ScCdAg₂ (space group P4mm)
functional: HSE06
volume: 20 Å³/atom

KLaO₂ (space group P6₃/mmc)
functional: PBEsol
volume: 18 Å³/atom
measured: KLaO2 (R-3m): volume 18.49 Å³/atom (diffraction)